How well do first-principles methods describe Ni4Nb2O9 (Pbcn)?

Volume: calculated: r²SCAN 10.48 Å³/atom; r²SCAN+U+rVV10 10.5 Å³/atom; r²SCAN+U 10.6 Å³/atom; r²SCAN+rVV10 10.38 Å³/atom; GGA-PBEsol 10.23 Å³/atom | experiment: 10.57 Å³/atom (diffraction)